DFT results

We ran AM05 on spinel zinc ferrite [Fd-3m] and found that its unit-cell parameter a is 8.070 Å. In the lab, ZnFe2O4 (Fd-3m) shows a = 8.44 Å (normal spinel, 298 K). We ran revTPSS on pyrochlore silver antimonate and found that its unit-cell parameter a is 10.327 Å. Experimentally, it has a = 10.244 Å (298 K, diffraction). When monoclinic InSb2Se4Br [C2/m] is calculated with revTPSS, the unit-cell parameter a is 21.072 Å, the cell length b is 4.007 Å, the c-axis length is 12.150 Å and the β is 119.46 degrees. As measured, it has a = 20.772, b = 4.002, c = 11.939 Å (293 K, X-ray diffraction, on the paper's own axes). When rock-salt YSb [Fm-3m] is calculated with revTPSS, the unit-cell parameter a is 6.164 Å. Experimentally, YSb (Fm-3m) has a = 6.165 Å (NaCl type). We ran RPBE on hexagonal zirconium trichloride (ZrCl3) [P6_3/mcm] and found that its unit-cell parameter a is 7.725 Å and its c-axis length is 6.130 Å. In the lab, it shows a = 6.384, c = 6.134 Å (powder, Guinier X-ray diffraction). When hcp thulium is calculated with r2SCAN+rVV10, the unit-cell parameter a is 3.508 Å and the c-axis length is 5.625 Å. In experiments on it, a = 3.54, c = 5.56 Å (hexagonal).